DFT results

1. orthorhombic V3B4 (Immm, #71): MACE-MPA-0 (machine-learned potential) volume 9 Å³/atom [observed: volume 8.52 Å³/atom (diffraction)]
2. orthorhombic Bi2TaYO8 (Immm, #71): SevenNet-0 (machine-learned potential) formation energy -2.1 eV/atom
3. Heusler Co2MnSi (Fm-3m, #225), (001)-plane biaxial strain: +0.8%: PBEsol volume 11 Å³/atom [observed: unstrained Co2MnSi (Fm-3m): volume 11.09 Å³/atom (diffraction)]
4. triclinic C9H9NO2 (P-1, #2), (001)-plane biaxial strain: +2.4%, cell clamped out of plane: r2SCAN+D3(BJ)-ATM calculated band gap 3.2 eV
5. rhombohedral Pb2Fe3 (R-3m, #166): MACE-MPA-0 (machine-learned potential) formation energy 0.3 eV/atom
6. tetragonal Co3PtFe2Re4 (P4mm, #99): PET-OMat-S (machine-learned potential) volume 13 Å³/atom
7. monoclinic ordered ScSbS1.5Te1.5 (P2/m, #10): TPSS calculated band gap 0.0 eV
8. trigonal Si3GeSn2 (P3m1, #156), (0001)-plane biaxial strain: -3%: PBEsol calculated band gap 0.0 eV
9. cubic InSc3O (Pm-3m, #221): vdW-DF2 volume 19 Å³/atom
10. rhombohedral Ga2Ru3Mo3 (R3m, #160): r2SCAN-L calculated band gap 0.0 eV
11. SrCr2O5 (P21/m), on the lattice of SrV2O5: r2SCAN magnetic moment 0.1 μB/atom
12. cubic InSrPbSbO6 (F-43m, #216): MS2 electron effective mass 0.25 m_e